Simulation summary

rev-vdW-DF2 predicts that orthorhombic NiPd<sub>3</sub>Ti<sub>2</sub>Ge<sub>3</sub> in Amm2, no. 38 (+1.5% biaxial strain in the (001) plane) has a density of states within about 0.2 eV of the Fermi energy of 0.991 states/eV per atom.
PET-MAD-S 1.6 (machine-learned potential) gives InGa3BSb5 in R3m a mean atomic volume of 27.8 Å^3/atom.
GGA-PBEsol predicts that triclinic TeS in P1, no. 1 (at 1.5 GPa) (remark: doubtful) has a minimum distance from S to its nearest neighbors of 2.102 Å.
r2SCAN meta-GGA gives tetragonal CoSr<sub>2</sub>AsO<sub>6</sub> in I4/m, no. 87 (remark: not the ground state) a max. atomic spin moment m<sub>s</sub> of 3.002 Bohr magnetons.
MGGAC gives orthorhombic AtIBr<sub>2</sub> in Cmc2<sub>1</sub>, no. 36 (at 4 GPa) a harmonic average of the effective mass of holes over crystal directions of 1.548 mₑ.
WC gives ZrSiO4 in Cmmm a harmonic average of the effective mass of holes over crystal directions of 1.696 mₑ.
HSE06 hybrid DFT gives hexagonal Mn<sub>2</sub>P in P6<sub>3</sub>/mmc, no. 194 a calculated energy gap of 0.00 eV. As measured, Mn2P (P-62m) has a band gap of 0 eV (a metal, no gap).
r2SCAN meta-GGA gives monoclinic NiPd<sub>2</sub>RuSi<sub>4</sub> in Pm, no. 6 (+0.5% uniaxial strain along [010]) a cell parameter a of 5.560 Å, a lattice parameter b of 3.164 Å, a length of lattice vector c of 6.237 Å, a density of 7.338 g/cm^3, an average distance from each atom to its closest neighbor of 2.380 Å and a minimum distance from Ru to its nearest neighbors of 2.425 Å.
GGA-PBEsol gives Ti6C2O in P42/mnm a C<sub>33</sub> of 402.9 GPa, a C<sub>44</sub> of 123.7 GPa, a VRH Poisson's ratio of 0.248, a longitudinal sound speed in the polycrystalline material of 8.615 km/s, a v<sub>t</sub> (polycrystal) of 4.986 km/s and a Debye characteristic temperature from elastic data of 709.9 K.
HSE06 hybrid DFT gives trigonal PbSrH<sub>2</sub>O<sub>2</sub>ClBr in P3m1, no. 156 (-0.8% uniaxial strain along [11-20]) a calculated E<sub>g</sub>^dir of 4.782 eV, a harmonic average of the effective mass of holes over crystal directions of 1.768 mₑ, a strain energy of 0.210 meV atom⁻¹ and a uniaxial stress σ (positive in tension) of -0.350 GPa.
HSE06 hybrid DFT predicts that orthorhombic AuSi<sub>4</sub> in Ccce, no. 68 has a mean atomic volume of 16.1 Å^3/atom.
PET-MAD-S 1.6 (machine-learned potential) predicts that Sc2AuGe3 in P3m1 has a formation energy per atom of -0.50 eV atom⁻¹.